compound  symmetry  system  method  result  lab value
trigonal IrNaS2  P-3m1  -  DFT (r2SCAN)  calculated lowest direct band-gap energy E_dir 1.565 eV  -
monoclinic SnCsF2Br  Cm  +1.5% [010] uniaxial strain, lateral dimensions fixed  hybrid DFT (HSE06)  calculated lowest direct band-gap energy E_dir 3.846 eV  -
Rb2TeO4  I4/mmm  -  hybrid DFT (HSE06)  calculated lowest direct band-gap energy E_dir 3.797 eV; reciprocal of the direction-averaged inverse hole effective mass 2.252 m_e; Voigt–Reuss–Hill shear modulus 37.12 GPa; modulus of elasticity (Hill average) 91.37 GPa; elastic constant C11 193.1 GPa; elastic constant C12 28.56 GPa  -
tetragonal PbZnP2  I-42d  -  HISS  calculated lowest direct band-gap energy E_dir 0.986 eV  -
triclinic AlGaMgSeSTe2  P1  +1.5% isotropic strain within the (010) plane  GW (G0W0 from r2SCAN)  calculated lowest direct band-gap energy E_dir 3.270 eV  -
tetragonal potassium metaniobate (KNbO3)  P4mm  +2% [001] uniaxial strain, lateral dimensions fixed  DD-r2SCANH  calculated lowest direct band-gap energy E_dir 4.540 eV  -
monoclinic ordered AgBSe0.5Te1.5  C2  +3% isotropic strain within the (001) plane  r2SCAN0  calculated lowest direct band-gap energy E_dir 2.612 eV  -
AlBP2  R3m  at 2 GPa  hybrid DFT (HSE06)  calculated lowest direct band-gap energy E_dir 2.474 eV  -
monoclinic AuCs4HCl2  P2/m  -  r2SCAN0  calculated lowest direct band-gap energy E_dir 4.221 eV  -
Ca2AlAsO6  Fm-3m  -  DD-r2SCANH  calculated lowest direct band-gap energy E_dir 5.504 eV  -
Hg3HfTi2N6  C2/m  -  LAK  calculated lowest direct band-gap energy E_dir 1.476 eV  -
wurtzite cadmium(II) telluride  -  at p = 4 GPa  GLLB-SC  calculated lowest direct band-gap energy E_dir 1.699 eV  CdTe (P63mc): band gap 1.47 eV (film, UV-Vis absorption)
rhombohedral ordered In0.25Ga0.5Al0.25Sb  R3m  -  HISS  calculated lowest direct band-gap energy E_dir 0.901 eV  -
tetragonal ordered Cd0.25Hg0.25Zn0.5Se  P-42m  [110]–[001] shear strain: +1.5%  DD-r2SCANH  calculated lowest direct band-gap energy E_dir 1.502 eV  -
tetragonal ordered In0.5Al0.5P  P-4m2  +3% isotropic strain within the (100) plane  LDA+SOC  calculated lowest direct band-gap energy E_dir 0.847 eV  In0.5Al0.5P (alloy, F-43m): smallest direct gap 2.61 eV (film, 6e+17 carriers per cm³, p-type cladding layer in laser structure, photoreflectance)
BaSeO3  P21/m  -  DD-r2SCANH  calculated lowest direct band-gap energy E_dir 6.609 eV  -